First-principles data

SrAg3Al2 (P6/mmm), -3% uniaxial strain along [0001] | DFT-r2SCAN | atomic volume 20.6 Å3/atom
TaAg (P4/mmm, No. 123) | DFT-r2SCAN | atomic volume 17.3 Å3/atom
Nb2Os3Sn2 (R3m, No. 160), uniaxial [0001] strain of -2% | DFT-PBEsol | atomic volume 17.4 Å3/atom
SiC (Imm2, No. 44) | r2SCAN+rVV10 | atomic volume 14.2 Å3/atom; vs expt.: SiC (R3m): volume = 10.33 Å³/atom (diffraction)
Y2AlSi (Amm2) | MACE-MPA-0 (machine-learned potential) | atomic volume 23.4 Å3/atom
H4CoO2F2 (C2/m) | r2SCAN+rVV10 | atomic volume 8.0 Å3/atom
Mg2ZnBN3 (P6_3/mmc, No. 194) | DFT-PBEsol | atomic volume 12.1 Å3/atom
Co2Pt2Ni3 (C2/m, No. 12) | DFT-HSE06 (remark: doubtful: it relaxed to a cell whose proportions differ from the given one's by over 8%) | atomic volume 13.0 Å3/atom
ZnAlGaSe2Te2 (C2, No. 5) | PET-OMat-S (machine-learned potential) | atomic volume 28.4 Å3/atom
La3In2Ga (P-3m1), -0.8% biaxial strain in the (11-20) plane | DFT-r2SCAN | atomic volume 29.3 Å3/atom
Hf4AgIn3 (I4/mmm, No. 139), (100) plane strained biaxially by +3% | PET-OMat-S (machine-learned potential) | atomic volume 21.5 Å3/atom
TaTi2Mo3 (I4/mmm) | DFT-HSE06 | atomic volume 15.9 Å3/atom
Ba2TiTaO6 (Fm-3m, No. 225) | DFT-PBEsol | atomic volume 13.1 Å3/atom
C6H6AlIO2 (P-1), at 0.5 GPa | r2SCAN+D3(BJ) | atomic volume 11.7 Å3/atom
ordered CsMgZn3As1.5P1.5 (C2, No. 5), C2 ordered phase, 73% dissimilar pairs | DFT-r2SCAN | atomic volume 23.2 Å3/atom
Pb2HfSe4 (I4/mmm, No. 139) | DFT-r2SCAN | atomic volume 28.9 Å3/atom